C42H24N16O2 (P-1): theory against experiment

### Volume
| source | value | notes |
|---|---|---|
| rVV10 | 10.57 Å³/atom | calculated |
| r2SCAN+D3(BJ) | 10.47 Å³/atom | calculated |
| measured | 10.69 Å³/atom | 200 K, diffraction |